Calculated properties

Task: estimate the HISS result for Sr2Ni4Mg3Zn3 [P6/mmm, #191].
Answer: calculated bandgap 0.00 eV

Q: What does PET-OMAD-S (machine-learned potential) give for La3Ru2Ge3 [C2/m] (-2% biaxial strain in the (010) plane)?
A: The cell volume per atom is 22.0 Å³ per atom.

Experiment gives unstrained BiVO4 (Pbcn) a volume of 13.44 Å³/atom (diffraction).
Task: estimate the DFT-HSE06 result for tetragonal scheelite BiVO4 (-3% strain applied along the [001] axis).
Answer: cell volume per atom 12.5 Å³ per atom

Task: estimate the SevenNet-l3i5 (machine-learned potential) result for Pd8CuAgIn6 [I4/mmm, #139].
Answer: C11 158.7 GPa, C12 83.25 GPa, C13 113.6 GPa, C33 152.1 GPa and C44 26.78 GPa

Q: What does PBE0-1/3 give for Ba2PbTe3 [P-3m1]?
A: The calculated E_g (direct) is 3.361 eV.

Task: estimate the DFT-r2SCAN result for Sr2Ni3ZnGa4 [P-4m2].
Answer: lowest Γ-point phonon frequency excluding acoustic modes (imaginary reported as negative) 50.29 cm-1

Task: estimate the DFT-r2SCAN result for MnFeAu4Ga2 [P4/mmm] (on the lattice of MnFePt4Ga2).
Answer: magnetic moment 0.89 μB/atom

Task: estimate the RS-DDH result for K2CdSiTe4 [I-42m].
Answer: calculated bandgap 2.15 eV

Task: estimate the DFT (LDA) result for V2Sb [I4/mmm].
Answer: N(E) within ~0.2 eV of E_F 1.019 states/eV per atom and average band velocity magnitude at E_F 3.022 10⁵ m/s

Task: estimate the DFT-HSE06 result for IrNiAg2Al6 [Amm2].
Answer: calculated bandgap 0.00 eV

Task: estimate the DFT-PBEsol result for YLuTi2O7 [C2, #5].
Answer: cell volume per atom 14.3 Å³ per atom

In the lab, SnO2 (P42/mnm) shows a bulk modulus of 203 GPa (polycrystal, ultrasonic).
Q: What does DFT-PBEsol give for rutile SnO2 [P42/mnm]?
A: The bulk elastic modulus is 190 GPa.